r²SCAN+SOC gives Ga3AlBSb5 (space group R3m) a volume of 26.8 Å³ per atom.
HISS gives rhombohedral Cs₄CdAs₂ (space group R3̄m) a mean electron effective mass of 0.29 electron masses.
HSE06 gives PbHg2ZnTe4 (space group I-4) a formation energy of -0.31 eV per atom.
HSE06 predicts that trigonal Fe₃PtNi₂ (space group P3m1) (fixed Ru₃PtNi₂ cell) has a net magnetic moment of 1.87 μB per atom.
r²SCAN+rVV10 predicts that monoclinic WNb₃S₇Te (space group Pm) ((001) biaxial strain, ε = -2.4%) has a calculated band gap of 0.00 eV.
SevenNet-0 (machine-learned potential) gives CuFeS2 (space group I-4) (+3% uniaxial strain along [001]) a volume of 18.1 Å³ per atom. In experiments on unstrained CuFeS2 (I-42d), the volume is 18.22 Å³/atom (diffraction).
HSE06 predicts that IrRhPb4 (space group P4/mmm) has a density of states within about 0.2 eV of the Fermi level of 0.337 states/eV per atom.
HSE06 predicts that W5RuNi2 (space group P-4m2) has a volume of 14.2 Å³ per atom.
PBEsol predicts that tetragonal Zn₂GeTe₄ (space group I4̄2m) has a calculated smallest direct gap of 0.694 eV.
r2SCAN gives tetragonal Nb₈Re (space group I4/mmm) (under 16 GPa pressure) a change in volume of -7.030 %.
r2SCAN gives 2H-AgAlO₂ (applied [112̄0]–[11̄00] shear of +2.4%) a calculated band gap of 1.88 eV. When AgAlO2 (Pna21) is measured, the optical gap is 2.95 eV (at an unstated temperature, on a powder).
HSE06 predicts that tetragonal Cs₅AgO₂Te (space group P4/mmm) has a calculated band gap of 2.21 eV.
PBEsol gives Sr2ScNbO6 (space group Fm-3m) a formation energy of -3.22 eV per atom.
PET-OMat-S (machine-learned potential) gives V2CSb (space group P63/mmc) (on the lattice of Ti2CSb) a shear modulus (Hill average) of 19.90 GPa, a Young's modulus (Hill average) of 54.34 GPa, an elastic constant C11 of 141.7 GPa, an elastic constant C12 of 67.69 GPa, an elastic constant C13 of 28.60 GPa and an elastic constant C33 of 97.20 GPa.
PBEsol gives Cu4LiAl (space group C2/m) (-1% uniaxial strain along [001]) a density of states within about 0.2 eV of the Fermi level of 0.296 states/eV per atom, an energy relative to the unstrained cell of 0.477 meV/atom and a uniaxial stress, positive in tension of -1.201 GPa.
r²SCAN+rVV10 gives trigonal Zr₂PtS₂Se₄ (space group P3m1) a volume of 23.2 Å³ per atom.